DFT results

Cs-Pd-Sn compound CsPd2Sn (Pmmn, No. 59), (001)-oriented surface by DFT-r2SCAN → surface energy 0.2 J/m²
La-Pt-Be compound LaPt3Be2 (P6/mmm, No. 191) by DFT-PBEsol → shear modulus 89 GPa, Young's modulus 227 GPa
gold (Fm-3m, No. 225) by r2SCAN+rVV10 → energy of formation 0.0 eV per atom
CaTh4(AsO4)6 (P1) by DD-RSH-CAM with spin-orbit coupling → computed excess of the least direct gap over the band gap by DD-RSH-CAM 0.00 eV
stannic sulfate (Pc, No. 7) by DFT-HSE06 → energy of formation -1.4 eV per atom [experimental value: Sn(SO4)2 (phase not stated): formation enthalpy = -393.4 kcal/mol (single crystal, 298 K)]
In31MoSe40S8 (P1) by r2SCAN+rVV10 (remark: the magnetic order is undecided) → net moment 0.0 μB per atom
niobium chloride (Nb3Cl7) (Cmce, No. 64) by DFT-HSE06 → computed band gap 1.4 eV
Er2RhSi3 (C2221), (110) surface by r2SCAN+rVV10 → surface energy 1.4 J/m²
Ti-Co-Al compound TiCo6Al (Fm-3m, No. 225) by DFT-r2SCAN → volume 12 Å³ per atom
ScNi14Si (P4/mmm), (101) surface by DFT-r2SCAN (remark: on the ScNi7 side of (101), next to Ni and Sc) → energy of NH3's fragments side by side in r2SCAN -1.56 eV
AgAsO3 (P6322, No. 182) by DFT-HSE06 → computed least direct gap 2.23 eV
lithium phosphide (LiP3) (Cmcm, No. 63) by r2SCAN+rVV10 → bulk modulus 43 GPa
Sm5NiBi2 (I4/mcm) by DFT-r2SCAN (remark: 4f moments left out; the magnetic order is undecided) → net moment 0.1 μB per atom
CaHf2SiO7 (Cmcm) by HSEsol → computed least direct gap 6.07 eV, computed band gap with spin-orbit coupling 5.90 eV, density 7.68 g/cm³, energy above competing phases 35 meV/atom
wurtz-stannite Li2CdSiS4 by r2SCAN+rVV10 → net moment 0.0 μB per atom
PtGe2Se6 (C2/m, No. 12) by r2SCAN+D4 → net moment 0.0 μB per atom
cesium barium oxide (CsBa8O8) (Cmmm, No. 65) by r2SCAN+rVV10 → volume 26 Å³ per atom
Li4Zn2GaNbS8 (P-42m, No. 111) by DFT-HSE06 → computed band gap 0.4 eV
SnSeS (F-43m, No. 216) by DFT-HSE06 → computed band gap 1.3 eV [experimental value: SnSeS (alloy, P-3m1): band gap = 1.59 eV (nanostructure, diffuse reflectance)]
Mg-Be-Ga compound Mg4BeGa4 (C2/m, No. 12), (001)-oriented surface by DFT-r2SCAN → work function 4.2 eV
scandium telluride (Sc5Te7) (P21/m, No. 11) by r2SCAN+rVV10 → computed band gap 0.0 eV
Cs-Pt-Cd compound CsPt4Cd4 (P4/mmm, No. 123) by DFT-r2SCAN → volume 21 Å³ per atom
RaB2O4 (Pbcn, No. 60) by r2SCAN+rVV10 → energy of formation -2.9 eV per atom
scandium titanium cobalt silicide (ScTiCo2Si2) (P21/m, No. 11) by DFT-r2SCAN → largest atomic moment 0.91 μB, magnetisation 0.01 T, size of the spin polarisation at Fermi level 10 %